First-principles data

Crystal & Space group & Functional & Atomic volume [Å³ per atom] & measured \\
\hline
Ti$_{2}$Nb$_{2}$VFe & C2/m & PET-OMat-S (machine-learned potential) & 16.2 & - \\
stannite-type copper zinc germanium selenide & - & LDA & 20.7 & volume = 21.73 Å³/atom (diffraction) \\